Compound, Space group, Case, Functional, Remark, Result, experimental value
rhombohedral AsBiSe2Te, R3m, "freestanding sheet, layer number N = 1", PBE+D3(BJ), doubtful, E_vac − E_VBM 5.77 eV, -
trigonal AuCuI2, P3m1, -, GGA-PBE, -, a 4.422 Å; c 7.382 Å; calculated density 6.832 g/cc; mean NN distance 2.666 Å; minimum distance between any two atoms 2.619 Å, -
rutile hafnium oxide, -, "neutral hydrogen in an interstitial position, 24-atom simulation cell, O-rich chemical potentials", SevenNet-0 (machine-learned potential), -, energy of formation 1.24 eV, -
tetragonal BiKZn, P4/nmm, "(100) facet, film 9.4 angstroms in thickness", GGA-PBEsol, -, surface energy σ 0.30 J/m², -
3R-TaS2, R3m, "sheet, 3 layers", LDA (VWN), -, calculated band gap Eg 0.00 eV, -
monoclinic S3Sb4Se3, Pm, "neutral missing antimony atom (next to 3 S and 3 Se), 40-atom supercell, referenced to the pure elements", r2SCAN+rVV10, doubtful: it includes the strain energy of another functional's geometry, energy of formation 2.64 eV, -
monoclinic GaIn3Se2Te2, Cm, -, PBE+D3(BJ), -, a 17.34 Å; cell length b 4.108 Å; c 7.132 Å; calculated density 5.484 g/cc; mean NN distance 2.656 Å; cell angle beta (conventional cell) 99.45 degrees, -
rhombohedral carbon (C), R-3m, -, rVV10, doubtful: the cell's symmetry or starting geometry may have kept it from a lower structure, mean atomic volume 9.2 Å^3/atom, "C (Fd-3m): volume 5.67 Å³/atom (313 K, diffraction)"
rhombohedral Ga2In2P3Sb, R3m, -, SevenNet-l3i5 (machine-learned potential), doubtful: the cell is unstable against strain in DFT, Voigt–Reuss–Hill shear modulus 31.14 GPa; VRH-averaged elastic modulus E 78.83 GPa; elastic stiffness coefficient c11 100.5 GPa; elastic stiffness coefficient c12 34.64 GPa; elastic stiffness coefficient c13 30.74 GPa; elastic stiffness coefficient c33 112.0 GPa, -
tetragonal copper cobalt sulfide (CuCo2S4), I41/amd, "bismuth dopant on a copper site, 1 of 4 replaced", GGA-PBEsol, -, a 6.721 Å; c 9.551 Å; ⟨d⟩ from the doped site to its 4 NNs 2.554 Å; relative change in mean atomic volume 6.301 %, -
rhombohedral Al3AsInSb3, R3m, "cadmium dopant on an indium site, 1 of 4 replaced", PET-OMat-S (machine-learned potential), -, ΔE_sub 0.30 eV, -
orthorhombic Ba3O9SnZr2, Cmmm, -, TPSS, doubtful: it includes the strain energy of another functional's geometry, formation energy -3.04 eV/atom, -
Li3Zr2Ir3B, R3m, -, GGA-PBE, doubtful, D(E) averaged from about 0.4 eV below to about 0.4 eV above EF 0.478 states/eV per atom, -
spinel cadmium aluminate, Fd-3m, -, GGA-PBE, -, a 8.476 Å, -
LiPd2Sn, Fm-3m, "(110) surface, 6.6 Å film", DFT-LDA, -, work function φ 4.41 eV, -
hexagonal AsBiNi2, P-6m2, "(11-20) facet, film 7.6 angstroms in thickness", GGA-PBEsol, -, work function φ 4.57 eV, -
orthorhombic indium monosulfide, -, "(010) facet, film 10.7 angstroms in thickness", GGA-PBEsol, -, work function φ 4.35 eV, -
monoclinic HZO (HfZrO4), P21/m, "neutral missing zirconium atom, 24-atom supercell", GGA-PBEsol, -, average outward displacement of the defect's nearest neighbors 0.184 Å; greatest distance moved by any host atom 0.475 Å, -
Mn3S2Se, Immm, "(010) surface, 9.8 Å film", DFT-LDA, -, mean NN distance 2.382 Å; film thickness (nucleus to nucleus) 7.838 Å; minimum distance between any two atoms 2.335 Å, -
WMoSe2Te2, P-6m2, "P substituting for Se, 1 in 8", rev-vdW-DF2, -, ΔE_sub 0.98 eV, -
trigonal Al5As5GaP, P3m1, "neutral missing aluminum atom (site 5 of 5), 36-atom supercell", GGA-PBE, -, D(E) averaged from about 0.4 eV below to about 0.4 eV above EF 0.354 states/eV per atom, -
trigonal GaSbV, P3112, "(0001) facet, film 4.6 angstroms in thickness", GGA-PBEsol, -, D(E) averaged from about 0.2 eV below to about 0.2 eV above EF 0.566 states/eV per atom; maximum site-projected spin moment 0.000 Bohr magnetons, -
trigonal Cl3I3PbTi, P3, "freestanding sheet, layer number N = 1", PBE+D3(BJ), -, E_vac − E_VBM 6.32 eV, -
hexagonal zinc telluride (ZnTe), P63mc, "neutral zinc on the tellurium site (site 1 of 2), 32-atom simulation cell, Te-rich chemical potentials", PET-OMat-S+D3(BJ) (machine-learned potential), -, energy of formation 4.18 eV, -